First-principles data

1. Pd2B (Pbcn): r2SCAN mean atomic volume 12.7 Å^3/atom; vs expt.: Pd2B (Pnnm): volume 12.47 Å³/atom (diffraction)
2. Mg2Hg2OF6 (Fd-3m): r2SCAN mean atomic volume 12.4 Å^3/atom